Within HSE06, monoclinic In5Cu2Li3O10 (P2/m, #10) is found to have a theoretical band gap of 1.79 eV.

tetragonal PdMg2Si2 (I4_1/amd, #141) was studied in PBEsol, where its theoretical band gap equals 0.00 eV.

Within GW (G0W0 from r2SCAN), NaZr2Se3Br3 (P31m) is found to have a theoretical band gap of 3.56 eV.

β-BiI (C2/m) was studied in r2SCAN+rVV10, where its theoretical band gap equals 0.98 eV. Measurements on BiI (C2/m) find a band gap of 0.12 eV (at 316 K, by angle-resolved photoemission, on a single crystal).

Within r2SCAN+rVV10, monoclinic Ge2P2Se6 (Pc, #7) is found to have a theoretical band gap of 1.74 eV.

Within DD-r2SCANH with spin-orbit coupling, cubic potassium iodide (Fm-3m, #225) is found to have a theoretical band gap of 6.32 eV. In experiments on it, the band gap is 6.3 eV (rocksalt, 80 K, direct, Γ15(3/2)-Γ1 interband threshold, optical absorption).

Within DD-RSH-CAM with spin-orbit coupling, KLiHgS2 (P3m1) is found to have a theoretical band gap of 2.38 eV.

Within PBEsol, trigonal PbLi6Si2 (P-3m1, #164) is found to have a theoretical band gap of 0.00 eV.